formula & symmetry & case & theory & remark & ionization energy [eV] & observed \\
\hline
rutile MgF2 & P42/mnm & (100) surface, 9.4 Å film & HSE06@PBE & - & 11.35 & - \\
NaAlSSe(11-20) & R3m & 16.2-Å-thick slab & PBE0@PBE & - & 5.88 & - \\
ordered W0.5Mo0.5Se2 & Pmmn & 2D form, layer count 1 & rev-vdW-DF2 & - & 5.43 & - \\
MoSSe & P-3m1 & 2D form, layer count 1 & PBE+D3(BJ) & doubtful & 5.24 & - \\
beta-BeO(1 0 0) & - & 11.5-Å-thick slab & DFT (PBEsol) & - & 6.97 & - \\
BN & - & sheet & HSE06@PBE & - & 6.62 & - \\
Cs2GeCl6(1 1 1) & Fm-3m & 11.8-Å-thick slab & DFT (PBEsol) & - & 6.54 & - \\
BiSbSe2Te & - & 2D form & SCAN & - & 5.84 & - \\
ordered Cd0.5Zn0.5Te(11-20) & R3m & 4.5-Å-thick slab & DFT (PBE) & - & 5.43 & - \\
lonsdaleite (C) & P63/mmc & (0001) surface, 6.2 Å film, hydrogen-capped & HSE06@PBE & - & 4.13 & - \\
PbHfO3 & Pnma & (001) surface, 11.6 Å film & DFT (PBEsol) & - & 5.38 & - \\
CdCl2 & R-3m & 2D form, 2-layer-thick film & hybrid DFT (HSE06) & - & 8.91 & - \\
WSTe & P6_3mc & 2D form, layer count 1 & PBE+D3(BJ) & doubtful & 4.34 & - \\
zinc-blende CdS & F-43m & (110) surface, 10.3 Å film & WC & - & 6.01 & CdS (phase not stated): ionisation energy 6.7 eV (single crystal, (110) face, 1x1 surface) \\
ordered ZnS0.6Te0.4(1 0 0) & C2 & 13.4-Å-thick slab & DFT (PBEsol) & - & 5.45 & - \\
Si(0 0 1) & - & slab thickness 6.8 Å, H-passivated & DFT (r2SCAN) & - & 5.47 & - \\
BiGaO3(11-20) & R3c & 11.0-Å-thick slab & DFT (PBEsol) & - & 6.52 & - \\
AlBN2 & - & sheet & PBE+D3(BJ) & - & 5.28 & - \\
TiSn2S6 & C2/m & sheet, 2 layers & PBE+D3(BJ) & - & 6.37 & - \\
SrAlGeH(11-20) & P3m1 & 4.2-Å-thick slab & optB88-vdW & - & 3.84 & - \\
pyrite-type ZnSe2(1 1 0) & - & 8.8-Å-thick slab & DFT (PBEsol) & - & 5.19 & - \\
TiO2(0 0 1) & Pnma & 18.1-Å-thick slab & DFT (PBE) & - & 6.59 & TiO2 (P42/mnm): ionisation energy 7.57 eV (single crystal, (001) face, UPS work function plus XPS valence-band edge) \\
PbO & P4/nmm & 2D form, 4-layer-thick film & DFT (LDA) & - & 4.46 & - \\
ordered In0.5Ga0.5P(11-20) & P3m1 & 4.0-Å-thick slab & DFT (r2SCAN) & - & 5.87 & - \\